TaTi₃P₄ in C2, monoclinic, at a pressure of 4 GPa / r2SCAN meta-GGA / longest distance from P to its first shell of neighbours 2.536 Å / change in volume -2.372 %
NiCo3Ge3Si in R3, -2.4% biaxial strain in the (10-10) plane / GGA-PBEsol / density of states within about 0.2 eV of the Fermi level 0.415 states/eV per atom / energy relative to the unstrained cell 14.99 meV/atom / mean in-plane stress, positive in tension -8.837 GPa
La₄AgAuPb₄ in Cm, monoclinic / PET-OMAD-S (machine-learned potential) / shear modulus (Hill average) 17.61 GPa / Young's modulus (Hill average) 47.89 GPa / Poisson's ratio (Hill average) 0.359 / longitudinal speed of sound in a polycrystal 2.864 km/s / transverse speed of sound in a polycrystal 1.342 km/s / elastic Debye temperature 146.9 K
ScRuC₂ in P4/nmm, tetragonal / GGA-PBEsol / formation energy -0.12 eV per atom
Hf₂Pd₃Au₄ in C2/m, monoclinic, +0.8% [010] uniaxial strain / HSE06 hybrid DFT / density of states within about 0.2 eV of the Fermi level 0.245 states/eV per atom / energy relative to the unstrained cell 0.416 meV/atom / uniaxial stress, positive in tension 0.827 GPa
copper metasilicate in Pmma, orthorhombic, (001)-plane biaxial strain: -1.6% / rev-vdW-DF2 (remark: not the ground state) / net magnetic moment 0.20 μB per atom
Nb₃Au in Pm3̄n, cubic / BEEF-vdW / volume 18.1 Å³ per atom [expt.: volume 17.56 Å³/atom (diffraction)]
L10 FeNi / DFT-LDA / density of states within about 0.2 eV of the Fermi level 0.658 states/eV per atom / mean Fermi velocity 4.365 10⁵ m/s / spin polarisation near the Fermi level -28.00 % / largest spin moment on one atom 2.492 μB [expt.: Fe0.5Ni0.5 (alloy, Fm-3m): ordered moment 2.54 μB (single crystal, for Fe, 300 K, disordered, neutron scattering)]
CrSbF6 in R-3 / HSE06 hybrid DFT (remark: doubtful: it relaxed to a cell whose proportions differ from the given one's by over 8%) / computed band gap 4.29 eV
La2HfRh4Si3 in P-4m2 / GGA-PBEsol / formation energy -1.03 eV per atom
RuCo6 in C2/m / BEEF-vdW (remark: doubtful: it includes the strain energy of another functional's geometry) / formation energy 0.14 eV per atom
FeRhPtNi in Pmmm / LDA+SOC / computed band gap 0.00 eV
InB₄NP₄ in R3m, rhombohedral / r2SCAN meta-GGA / formation energy -0.14 eV per atom
Hf₆C₂B in P3̄1m, trigonal, P3̄1m ordered phase, 33% dissimilar pairs / r2SCAN meta-GGA / volume 16.9 Å³ per atom
In₂GaPAs₂ in Pm, monoclinic / PET-OMAD-S (machine-learned potential) / formation energy -0.22 eV per atom
La₄BiSbSe₂ in P2/m, monoclinic / SevenNet-l3i5 (machine-learned potential) / volume 32.2 Å³ per atom
L12 MnPt3 in Pm-3m / BLYP / net magnetic moment 1.07 μB per atom [expt.: saturation moment per atom 1.01 μB (Cu3Au type, 0 K, ordered state)]
ZrAu₃ in Pmmn, orthorhombic / r2SCAN meta-GGA / volume 18.3 Å³ per atom
C6Cl4S4 in P21/c, +1.2% uniaxial strain along [001] / r2SCAN+D3(BJ) / volume 20.1 Å³ per atom
Pb₈S₅SeTe₂ in P2/m, monoclinic / HSE06 hybrid DFT / lattice constant a 7.511 Å / lattice constant b 4.337 Å / lattice constant c 14.38 Å / density 7.746 g/cm³ / mean distance to the nearest neighbour 3.016 Å / β of the conventional cell 99.97 °
KCu₄S₃ in P4/mmm, tetragonal, (001)-plane biaxial strain: -1% / MS-PBEl / density of states within about 0.2 eV of the Fermi level 0.472 states/eV per atom
In₃AlSb₄ in Pmm2, orthorhombic / r2SCAN meta-GGA / energy relative to the I-42m order 2.841 meV/atom
In2O3 in C2/m, at 15 GPa / SCAN+rVV10 / mean electron effective mass 0.18 electron masses [expt.: In2O3 (Ia-3) at ambient pressure: electron mass 0.3 m_e (density-of-states)]
Na₂BaSrB₂O₆ in C2/m, monoclinic, C2/m ordered phase, 60% dissimilar pairs / AM05 (remark: doubtful: it includes the strain energy of another functional's geometry) / energy relative to the Cm order -1.672 meV/atom
NaNbS₂ in P6̄m2, hexagonal, (0001)-plane biaxial strain: -2% / r2SCAN+D3(BJ) / hole mass (harmonic mean over directions) 0.698 m_e / energy relative to the unstrained cell 9.921 meV/atom / mean in-plane stress, positive in tension -4.644 GPa
Ga₂O₆BrCl in R3m, rhombohedral / mTASK / mean electron effective mass 0.71 electron masses
Fr₂KInCl₆ in Fm3̄m, cubic / AK13 / median energy of the optical transitions 13.26 eV
La₂IrIn₈ in P4/mmm, tetragonal, +2% [110] uniaxial strain / GGA-PBEsol / volume 24.7 Å³ per atom [expt.: unstrained La2IrIn8 (P4/mmm): volume 24.79 Å³/atom (293 K, diffraction)]
CsAuZnSe₂ in Cmme, orthorhombic / MACE-MPA-0 (machine-learned potential) / bulk modulus 17 GPa
CrNi₅C₂N₂ in Cm, monoclinic, at a pressure of 6 GPa / r2SCAN meta-GGA / density of states within about 0.2 eV of the Fermi level 0.540 states/eV per atom
C₁₀HgMn₂O₁₀ in P1̄, triclinic, at a pressure of 3 GPa / rev-vdW-DF2 / computed smallest direct gap 3.080 eV
In₃AlAs₄ in Pm, monoclinic, P1 ordered phase, 42% dissimilar pairs / MACE-MPA-0 (machine-learned potential) / formation energy -0.30 eV per atom